Computed values

Crystal	Symmetry	Case	Method	Remark	Volume [Å³/atom]	experiment
PtK$_{2}$H$_{6}$	Fm-3m, #225	-	PBE	-	15.2	-
AgTa	Cmmm, #65	-	EAM (force field)	-	18.1	-
Ag$_{2}$BaO$_{2}$	I4$_{1}$/amd, #141	-0.5% (110) biaxial strain	PET-OMat-S (machine-learned potential)	-	19.2	-
Al$_{3}$W	I4/mmm, #139	-	PBE	-	15.3	-
RuTiO$_{3}$	R3c, #161	uniaxial strain ∥ [0001]: -1%	r2SCAN	-	10.3	-
Mo$_{3}$TaS$_{8}$	P-6m2, #187	+1.5% (0001) biaxial strain	GFN1-xTB (tight binding)	doubtful: it relaxed to a cell whose proportions differ from the given one's by over 8%	18.1	-
AgZrS2	R3m	-	PBEsol	-	18.7	-
ZrSe$_{2}$	P2$_{1}$/c, #14	-	r2SCAN+D3(BJ)	-	23.2	-
bcc Fe	Im-3m	-	PBE	-	11.5	volume 11.77 Å³/atom (300 K, diffraction)
MgMn6Sn6	P6/mmm	spins alternating (10-11) planes	r2SCAN	-	19.6	-
VTiHfN$_{3}$	I4mm, #107	+2.4% (001) biaxial strain	PBEsol	-	10.3	-
Al$_{8}$YCa	Cmmm, #65	uniaxial strain ∥ [010]: -1.2%	PBE	-	20.5	-